Task: estimate the r2SCAN meta-GGA result for ZrTe3 (#123).
Answer: bulk modulus B 65 GPa

Task: estimate the PET-MAD-S 1.6+D3(BJ) (machine-learned potential) result for ScHSSe (Cmc21) (+3% biaxial strain in the (010) plane).
Answer: volume per atom 22.4 Å³/atom

Q: What does SevenNet-l3i5 (machine-learned potential) give for Mn2InGa (#123)?
A: The formation energy per atom is 0.05 eV atom⁻¹.

Q: What does HSE06 hybrid DFT give for Nb2AuAl3 (#166)?
A: The volume per atom is 15.9 Å³/atom.

Task: estimate the SevenNet-l3i5 (machine-learned potential) result for WRh4 (#87).
Answer: lowest q = 0 optical phonon frequency ν_opt (minus sign if imaginary) 105.5 cm^-1

Task: estimate the rSCAN result for Mg3CuN (#221).
Answer: volume per atom 14.7 Å³/atom

Q: What does r2SCAN meta-GGA give for LaHfNO2 (#51) (remark: doubtful: two programs disagree under PBEsol)?
A: The electron band mass is 0.56 m_0.

Task: estimate the DFT (PBEsol) result for Cr3Si-type Nb3Si.
Answer: reflectance (589 nm) 57.20 %, RI at 589 nm 3.575, extinction coefficient k at 589 nm 3.533, RI at 193 nm 1.845 and extinction coefficient k at 193 nm 2.471

Q: What does HSE06+BSE give for Pb3Cl4Br2 (#164)?
A: The n(589 nm) with excitonic effects is 2.420.

Task: estimate the DFT (PBEsol) result for Ti2N2Se (P-3m1).
Answer: bulk modulus B 164 GPa

Task: estimate the DFT (PBEsol) result for MnPd7 (I4/mmm) (remark: doubtful).
Answer: near-Fermi-level density of states (DOS, window half-width ≈ 0.4 eV) 1.194 states/eV per atom

Task: estimate the r2SCAN meta-GGA result for CsAgCdS2 (#119).
Answer: reflectance (589 nm) 18.59 %, RI at 589 nm 2.502, extinction coefficient k at 589 nm 0.174, RI at 193 nm 2.497 and extinction coefficient k at 193 nm 1.797

Task: estimate the SevenNet-l3i5 (machine-learned potential) result for Ni7Ge3Si (P-6m2).
Answer: formation energy per atom -0.37 eV atom⁻¹

Q: What does r2SCAN meta-GGA give for LuNb2Al4 (#139) ((001) in-plane biaxial strain of +3%)?
A: The near-Fermi-level density of states (DOS, window half-width ≈ 0.2 eV) is 0.509 states/eV per atom, the strain energy per atom is 25.19 meV per atom and the avg. in-plane stress (+ = tension) is 6.745 GPa.

Q: What does TM give for InMo (#129)?
A: The near-Fermi-level density of states (DOS, window half-width ≈ 0.2 eV) is 0.486 states/eV per atom.

Q: What does r2SCAN meta-GGA give for FrKNaBi (#164) (remark: doubtful: the gap is so narrow that the bands may be inverted)?
A: The harmonic average of the effective mass of holes over crystal directions is 0.716 m_0.

Task: estimate the DFT (PBEsol) result for Sm2CrMoO8 (#119) (+3% axial strain in the [001] direction).
Answer: near-Fermi-level density of states (DOS, window half-width ≈ 0.4 eV) 1.382 states/eV per atom, spin polarization near E_F 97.93 %, largest on-site spin moment 5.286 μ_B, strain energy per atom 6.818 meV per atom and σ_uniaxial (tensile > 0) 4.765 GPa

Q: What does PET-OMat-S (machine-learned potential) give for TiFePd2 (#139)?
A: The lowest q = 0 optical phonon frequency ν_opt (minus sign if imaginary) is 108.7 cm^-1.

Q: What does mBEEF give for FeCu3C6N6 (#162)?
A: The magnetic moment is 0.06 μ_B/atom.

Task: estimate the r2SCAN+D3(BJ) result for C4H4I2HgN2 (#15) (remark: doubtful).
Answer: harmonic average of the effective mass of holes over crystal directions 0.878 m_0

Q: What does SevenNet-l3i5 (machine-learned potential) give for CuAgGeS3 (#8) (remark: without LO-TO splitting)?
A: The highest optical phonon frequency at Γ is 367 cm^-1.

Q: What does PET-OMat-S (machine-learned potential) give for Mg2Pt9Ir (P4/mmm)?
A: The Hill-averaged shear modulus G_H is 76.18 GPa, the E_Hill is 203.1 GPa, the C11 is 274.2 GPa, the C12 is 176.3 GPa, the C13 is 160.7 GPa and the C33 is 278.4 GPa.

Q: What does optB86b-vdW give for CdHfSi2O7 (#5)?
A: The calculated direct band gap is 3.864 eV.

Task: estimate the revPBE0 result for CdZn2O3 (#156) ((10-10) in-plane biaxial strain of +1.5%).
Answer: calculated direct band gap 1.818 eV

Task: estimate the HSE06 hybrid DFT result for SrBa4Se4S (#71).
Answer: calculated bandgap 2.93 eV

Task: estimate the r2SCAN meta-GGA result for Lu3O4At (#123).
Answer: bulk modulus B 74 GPa

Task: estimate the r2SCAN meta-GGA result for TaMnPd6 (#123) (under 5 GPa).
Answer: near-Fermi-level density of states (DOS, window half-width ≈ 0.2 eV) 0.282 states/eV per atom, spin polarization near E_F 19.44 %, largest on-site spin moment 4.330 μ_B and m_L (most magnetic element) 0.010 μ_B

Q: What does HSE06+D3 give for C2H6O6 (P21/c) (at 1.5 GPa) (remark: without LO-TO splitting)?
A: The highest optical phonon frequency at Γ is 3185 cm^-1.
Measurements on C2H6O6 (P21/c) at ambient pressure find a highest zone-centre phonon of 3498 cm⁻¹ (295 K, polarized infrared reflectance).

Q: What does r2SCAN meta-GGA give for BaSrCo4P8 (P4/mmm) (+3% biaxial strain in the (001) plane, other dimensions held)?
A: The near-Fermi-level density of states (DOS, window half-width ≈ 0.4 eV) is 0.553 states/eV per atom and the avg. in-plane stress (+ = tension) is 6.983 GPa.

Task: estimate the DFT (PBEsol) result for IrCoZn2 (#123) (remark: doubtful: it relaxed to a cell whose proportions differ from the given one's by over 8%).
Answer: volume per atom 12.5 Å³/atom

Q: What does DFT-LDA give for NbCdI4 (#12)?
A: The near-Fermi-level density of states (DOS, window half-width ≈ 0.2 eV) is 0.671 states/eV per atom.

Q: What does DFT-LDA give for HgGeSe (#156)?
A: The volume per atom is 22.2 Å³/atom.